Calculated properties

| crystal | space group | system | theory | calculated direct gap E_g,dir [eV] | experiment |
|---|---|---|---|---|---|
| ordered CdSe0.2Te0.8 | I-4, #82 | +6.75% shear, axes [110] and [001] | r²SCAN | 0.910 | unstrained CdSe0.2Te0.8 (alloy, F-43m): band gap = 1.43 eV (photoluminescence) |
| ordered Rb2Zr0.5Ti0.5Bi2 | I222, #23 | - | DD-RSH-CAM | 0.709 | - |